compound & symmetry & case & measured & method & mean atomic volume [Å^3/atom] \\
\hline
Zn$_2$Co$_2$Ge & P$\bar{3}$m1 & - & - & SCAN & 13.0 \\
Ga$_2$Ir$_2$YMg & P$\bar{3}$m1 & under biaxial strain of +1% in the (0001) plane & - & HSE06 & 17.7 \\
TiTa$_2$N$_3$ & P$\bar{6}$2c & - & - & PET-OMat-S (machine-learned potential) & 11.2 \\
SiO$_2$ (silicon dioxide) & Ama2 & - & SiO2 (P3221): volume 12.58 Å³/atom (298 K, diffraction) & HSE06 & 15.5 \\
FeMnB$_2$ & Amm2 & under biaxial strain of +4.5% in the (001) plane & - & MACE-MPA-0 (machine-learned potential) & 8.3 \\
Al$_2$Ca$_3$As$_4$ & C2/c & under biaxial strain of +1.2% in the (010) plane & - & PET-MAD-S 1.6 (machine-learned potential) & 24.7 \\
hcp iron & P6$_3$/mmc & - & Fe (Im-3m): volume 11.70 Å³/atom (8 K, diffraction) & PBEsol & 9.8 \\
rutile titania & P4$_2$/mnm & - & volume 10.41 Å³/atom (diffraction) & SCAN+rVV10 & 10.4 \\